When a neutral O monovacancy (V_O) in Al1 Ca1 O1 Y2 (P4/mmm) (30-site supercell) is calculated with DFT (r2SCAN), the average displacement of first-nearest-neighbor atoms away from the defect site is 0.032 Å and the maximum atomic displacement in the host lattice is 0.051 Å.
When MnCo3Al2 (P4/mmm) is calculated with DFT (PBEsol), the softest optical mode frequency at q = 0 (negative if unstable) is 161.3 cm⁻¹.
When Ca3 Ge2 In3 Pd1 (P31m) is calculated with SOGGA, the density of electronic states g(E) within roughly 0.4 eV on either side of the Fermi level is 0.347 states/eV per atom.
We ran optB88-vdW on the (100) surface of Ga1 Ir2 La1 Ti1 (I-4m2) (slab thickness = 8.1 Å) (remark: doubtful: it includes the strain energy of another functional's geometry) and found that its surface energy per unit area is 1.77 J m⁻².
When a neutral P monovacancy (v_P) in F2 Mn1 O8 P2 V1 (P-1) (28 atoms per supercell, pure elements as reference) is calculated with DFT (r2SCAN) (remark: doubtful), the E_form is 11.92 eV.
When the (11-20) surface of N4 Zr3 (R-3m) (slab thickness = 3.4 Å) is calculated with PET-OMat-S (machine-learned potential), the surface energy per unit area is 1.55 J m⁻².
When the (110) surface of Ge1 Si5 W3 (I4mm) (slab thickness = 9.1 Å) is calculated with optB88-vdW, the vacuum work function is 4.59 eV.
We ran hybrid DFT (HSE06) on SrCaCoMoO6 (I-4) and found that its magnetic moment per atom is 0.30 μ_B/atom.
When the (001) surface of Ge2 Ni1 Y1 (Cmcm) (slab thickness = 6.2 Å) is calculated with hybrid DFT (HSE06), the density of electronic states g(E) within roughly 0.2 eV on either side of the Fermi level is 0.611 states/eV per atom.
When Ti substituting for Hf in HfGeO4 (P4/nbm) (1 in 8) is calculated with DFT (PBEsol), the ΔE_sub is 2.28 eV.
We ran DFT (PBEsol) on Ca4FeO5 (I4/m) (remark: without LO-TO splitting) and found that its ω_max(Γ) is 440 cm⁻¹.
We ran PET-OMat-S (machine-learned potential) on a neutral C monovacancy (V_C) (site 1 of 4) in C7 Hf3 Ta4 (C2/m) (42 atoms per supercell, pure elements as reference) and found that its E_form is 0.83 eV.
We ran hybrid DFT (HSE06) on the (11-20) surface of La1 Si1 Zn1 (P63/mmc) (slab thickness = 8.3 Å) and found that its calculated E_g is 0.00 eV.
Measurements on In2 O4 Sr1 (orthorhombic, Pnma) find a band gap of 3.67 eV (powder, diffuse reflectance). We ran r2SCAN+D3(BJ)-ATM on In2 O4 Sr1 (Fd-3m) and found that its calculated E_g is 2.42 eV.
We ran HISS on the (110) surface of Ag1 Ca5 (P4/mmm) (slab thickness = 5.3 Å) and found that its vacuum work function is 2.67 eV.
When the (110) surface of Ta4WRu (P4/mmm) (4.5 Å film) is calculated with hybrid DFT (HSE06) (remark: doubtful: it includes the strain energy of another functional's geometry), the surface energy per unit area is 3.02 J m⁻².
As measured, N1 Nb1 O2 Sr1 (perovskite, I4/mcm) has a band gap of 1.8 eV (powder, UV-vis diffuse reflectance spectroscopy). When N1 Nb1 O2 Sr1 (Ima2) is calculated with PBE0, the calculated widest DOS gap near the Fermi level E_F is 3.349 eV and the calculated HOMO-LUMO gap is 3.349 eV.
We ran DFT (LDA) on CoIn8 (P31m) and found that its density of electronic states g(E) within roughly 0.4 eV on either side of the Fermi level is 0.528 states/eV per atom.
We ran DFT (PBEsol) on the (100) surface of Al2 Ga3 N2 P3 (I-4m2) (slab thickness = 5.4 Å) (remark: doubtful: the cells may differ in a second way, such as a distortion that only some of them made, so their differences needn't come from the stated change) and found that its calculated E_g is 0.00 eV.
When neutral B in an interstitial position (B_i) in Ba2 Ca1 Mg3 (P4/mmm) (24-site supercell) is calculated with DFT (r2SCAN), the density of electronic states g(E) within roughly 0.4 eV on either side of the Fermi level is 0.883 states/eV per atom.
When C2 In1 V5 (Immm) is calculated with DFT (r2SCAN), the enthalpy of formation is -0.36 eV per atom.
When Cu2 In2 S4 Se1 Zn1 (Cm) is calculated with MACE-MPA-0 (machine-learned potential), the Hill-averaged shear modulus G_H is 23.37 GPa, the Young's modulus E in the Hill approximation is 62.20 GPa, the maximum zone-centre vibrational frequency of the computational cell is 314.5 cm⁻¹, the energy relative to the composition-weighted average of Cu2ZnIn2Se5 and Cu2ZnIn2S5 in their Cm forms is 5.558 meV atom⁻¹, the Poisson's ratio (Hill) is 0.331 and the longitudinal sound velocity v_l (polycrystalline) is 4.440 km s⁻¹.
When the (100) surface of In3 Sc1 Zr2 (Cmmm) (slab thickness = 8.8 Å) is calculated with HSE12+SOC, the density of electronic states g(E) within roughly 0.2 eV on either side of the Fermi level is 0.572 states/eV per atom.
When the (001) surface of cotunnite-type MnF2 (slab thickness = 3.4 Å) is calculated with hybrid DFT (HSE06) (remark: not the ground state), the IP is 7.48 eV.